* Zr2CN(10-12) [No. 194]: r²SCAN work function 3.40 eV
* Mg6MnO8 [No. 63]: HSE volume 9.7 Å³ per atom
* double perovskite Ba2CeIrO6 [No. 225]: r²SCAN+U largest atomic moment 0.48 μB, magnetisation 0.08 T, size of the spin polarisation at Fermi level 100 %, lead of parallel spins over the best other order 15 meV per magnetic atom
* FeSbS [P21/c]: HSE calculated least direct gap 1.70 eV, calculated band gap with spin-orbit coupling 1.32 eV
* NiFeTh3N5(100) [No. 12]: r²SCAN+rVV10 surface energy 1.61 J/m²
* LiInS2 [I41/amd]: DD-r²SCANH with spin-orbit coupling calculated band gap 2.19 eV; vs experiment: LiInS2 (orthorhombic, Pna21): band gap = 3.57 eV
* Ta18W12TlIn5 [No. 25]: r²SCAN density 15.40 g/cm³, energy above competing phases 28 meV/atom, cohesive energy 7.07 eV/atom, states at Fermi level 0.77 per eV per atom
* PbNb8O21 [No. 13]: r²SCAN volume 12.4 Å³ per atom
* KB5C [P4mm]: HSE calculated least direct gap 1.72 eV
* CrGaB(010) [No. 63], slab: large: RPBE adsorption energy of CO by RPBE -0.33 eV
* LiNiSi [No. 129]: r²SCAN magnetic moment 0.00 μB per atom
* NiIn4 [Cmce]: r²SCAN+rVV10 formation energy -0.07 eV per atom
* ScClF2 [Cmcm]: HSE06+D3 energy above competing phases 38 meV/atom
* MgZn7Sc4Ti8Ta4O40 [No. 3]: r²SCAN density 5.18 g/cm³, energy above competing phases 41 meV/atom, cohesive energy 6.27 eV/atom
* L12 NbRu3 [Pm-3m]: r²SCAN calculated band gap 0.00 eV; vs experiment: NbRu3 (phase not stated): band gap = 0 eV (a metal, no gap)
* RbCa2Mo2O8(OH)·H2O [No. 8]: r²SCAN hole self-trapping energy 1.48 eV, depth of the self-trapped hole's level 3.10 eV, depth of the level of a hole self-trapped on O 3.10 eV
* Zr3C2As2 [P-3m1]: r²SCAN bulk modulus 160 GPa
* Mg2FeRu3Os2Si8 [No. 2]: r²SCAN+rVV10 formation energy -0.48 eV per atom
* CdI2-type germanium diiodide: HSE calculated least direct gap 2.61 eV; vs experiment: band gap = 2.59 eV (optical measurement)
* titanium dioxide [No. 61]: r²SCAN shear modulus 112 GPa, Young's modulus 287 GPa; vs experiment: TiO2 (phase not stated): Young's modulus = 283 GPa (298 K, isotropic average from single-crystal elastic constants); TiO2 (rutile, P42/mnm): shear modulus = 112.4 GPa (298 K, isotropic average)
* CeZnAsN [P4/nmm]: r²SCAN+rVV10 bulk modulus 82 GPa
* In31MoO32 [No. 99]: r²SCANh volume 18.0 Å³ per atom
* Zr3Mn2Ge3 [No. 63]: r²SCAN volume 17.6 Å³ per atom
* ScAg3Hg2(001) [No. 12], slab: large: r²SCAN adsorption energy of H by r2SCAN 0.27 eV, adsorption energy of CO by r2SCAN -0.98 eV, adsorption energy of H less that of CO by r2SCAN 1.25 eV